First-principles data

Crystal; Space group; Case; Theory; Remark; Result; lab value
PtSb; P63/mmc; on the lattice of PtBi; RPBE; -; "average DOS within approximately ±0.2 eV of the Fermi level 0.548 states/eV per atom; ⟨vF⟩ 7.605 10⁵ m/s"; -
B31 nickel monosilicide; -; at 8 GPa; GGA-PBE; -; theoretical VBM–CBM gap 0.00 eV; NiSi (Pnma) at ambient pressure: band gap = 0 eV (a metal, no gap)
2H-tungsten diselenide; -; -1.2% biaxial strain in the (0001) plane; GFN1-xTB (tight binding); -; average volume per atom 18.5 Å³ per atom; unstrained WSe2 (P63/mmc): volume = 20.26 Å³/atom (diffraction)
Pb2ZrTiO6; Amm2; +1% uniaxial strain along [100]; LDA; -; average volume per atom 13.1 Å³ per atom; -
hexagonal WNbCN; P-6m2; -; GGA-PBEsol; -; average volume per atom 12.1 Å³ per atom; -
cubic NdNiO3; Pm-3m; -; GGA-PBEsol; not the ground state; net spin moment 0.00 Bohr magnetons per atom; -
trigonal AgTlAsCl; P3m1; at 2 GPa; LDA; doubtful; "average DOS within approximately ±0.2 eV of the Fermi level 0.543 states/eV per atom; ⟨vF⟩ 3.853 10⁵ m/s"; -
tetragonal HfTaN2; P4/nmm; -; GGA-PBE; without LO-TO splitting; highest optical phonon frequency at Γ 582 cm⁻¹; -
SnGeSi2O8; Imm2; +1% biaxial strain in the (010) plane; HSE; -; theoretical VBM–CBM gap 4.27 eV; -
orthorhombic FeCoPdNi; Pmmm; -; GGA-PBE; -; "average DOS within approximately ±0.2 eV of the Fermi level 0.679 states/eV per atom; ⟨vF⟩ 3.445 10⁵ m/s; spin polarization ratio near the Fermi energy -60.29 %; highest spin moment of any atom 2.838 μ_B"; -
tetragonal Rb2Cu2SeTe; P4mm; -; GGA-PBEsol; -; ΔHf -0.51 eV/atom; -
InGaPAs; Pmm2; -; GGA-PBEsol; -; "Hill-averaged shear modulus GH 36.44 GPa; Hill Young's modulus EH 92.66 GPa; ν (Hill average) 0.271; hardness (Vickers, empirical estimate) 5.503 GPa; longitudinal wave velocity of the polycrystalline aggregate 4.803 km/s"; -